{"compound": "alpha-GeSe", "space_group": "Pnma", "system": "sheet, 3 layers", "method": "r2SCAN+rVV10", "conduction band minimum below the vacuum level [eV]": 3.62, "experiment": "GeSe (Pnma): electron affinity 4.27 eV (ionisation energy less the band gap)"}
{"compound": "ordered NiGe0.5Si0.5", "system": "(100) surface slab, around 9 angstroms thick, outermost germanium swapped out for vanadium", "method": "PBEsol", "vacuum work function [eV]": 4.21}
{"compound": "YScInN3 (yttrium scandium indium nitride)", "space_group": "P3m1, #156", "system": "neutral hydrogen interstitial (H_i), cell size N_atoms = 24", "method": "r2SCAN", "computed largest energy gap near the Fermi level [eV]": 1.258, "computed energy gap between occupied and unoccupied states [eV]": 0.000}
{"compound": "TiTaSi2 (titanium tantalum silicide)", "space_group": "Immm, #71", "system": "hafnium dopant on a titanium site (HfTi), 1 in every 8 substituted", "method": "PBEsol", "unit-cell edge length a [Å]": 3.561, "unit-cell parameter b [Å]": 4.490, "cell parameter along the c axis [Å]": 7.495, "average bond length at the dopant site (12 nearest neighbors) [Å]": 2.846, "lattice volume change on a per-atom basis [%]": 1.197}
{"compound": "ordered Hf0.25Zr0.75O2", "space_group": "P1, #1", "method": "MACE-MPA-0 (machine-learned potential)", "bulk modulus B0 [GPa]": 200}
{"compound": "ScBiSb2Se3Te3", "space_group": "Pm, #6", "method": "revTPSS", "remark": "doubtful: it includes the strain energy of another functional's geometry", "E_form [eV per atom]": -0.55}
{"compound": "V-Ag compound VAg3", "space_group": "Pm-3m, #221", "method": "PBE", "θD^el [K]": 229.8}
{"compound": "MgCdZnO3 (magnesium cadmium zinc oxide)", "space_group": "P21, #4", "system": "neutral zinc-on-cadmium antisite defect (ZnCd), 24-atom cell, μi = μi(pure element)", "method": "revPBE", "remark": "doubtful: it includes the strain energy of another functional's geometry", "formation energy [eV]": -1.00}